When Na3H(OH)2 (Ama2) is calculated with GGA-PBE, the formation energy is -1.0 eV per atom.

When Sn5O6 (P21/c) is calculated with r²SCAN, the electronic permittivity by r2SCAN is 6.03.

When Ba3Bi2TeO9 (P-3c1) is calculated with DD-r2SCANH with spin-orbit coupling, the computed band gap is 2.9 eV.

When NiOs2O6 (R3) is calculated with r2SCAN+U, the computed least direct gap is 0.86 eV.

When TlCl (thallium chloride) (P63/mmc) is calculated with r²SCAN, the volume is 33 Å³ per atom. In the lab, TlCl (Pm-3m) shows a volume of 29.68 Å³/atom (diffraction).

When YFe4Si2 (Pnnm) is calculated with r²SCAN, the bulk modulus is 137 GPa.

We ran HSE on Li2SrGeS4 (I-42m) and found that its computed least direct gap is 3.24 eV, its density is 2.99 g/cm³ and its energy above competing phases is -30 meV/atom. In the lab, Li2SrGeS4 (I-42m) shows a band gap of 3.75 eV (powder, optical absorption edge) and a density of 3.027 g/cm³ (tetragonal, X-ray density).

When KCuZnF6 (Imma) is calculated with r²SCAN, the density is 3.61 g/cm³ and the cohesive energy is 3.60 eV/atom.

We ran r²SCAN on Th7Si3 (P63mc) and found that its formation energy is -0.4 eV per atom.

We ran r²SCAN on Hf2NiZn (Fm-3m) and found that its magnetic moment is 0.4 μB per atom.

We ran r2SCAN linear response, Monte Carlo on infinite-layer SrFeO2 and found that its Néel temperature by linear response is 439 K. Measurements on it find a Néel temperature of 473 K (by neutron diffraction and Mössbauer spectroscopy, on a powder).

We ran a learned potential, which relaxed it where DFT didn't on HfMn6Ga6 (P6/mmm) and found that its volume, as a learned potential alone relaxes it is 14.55 Å³ per atom, its formation energy, as a learned potential alone relaxes it is -0.221 eV per atom and its energy above rivals, as a learned potential alone relaxes it is 36 meV per atom.

We ran PBE0 on PbCO3 (lead carbonate) (R-3c) and found that its volume is 15 Å³ per atom. When PbCO3 (Pnma) is measured, the volume is 13.54 Å³/atom (diffraction).

We ran r²SCAN on SrIr3Cu2 (P6/mmm) and found that its density is 13.07 g/cm³, its cohesive energy is 5.28 eV/atom and its states at Fermi level is 0.67 per eV per atom.

When NbMo3Re3 (P-6m2) is calculated with r2SCAN+rVV10, the volume is 16 Å³ per atom.

When SrSeO3 (strontium selenite) (P21/m) is calculated with DD-r2SCANH with spin-orbit coupling, the computed band gap is 6.5 eV.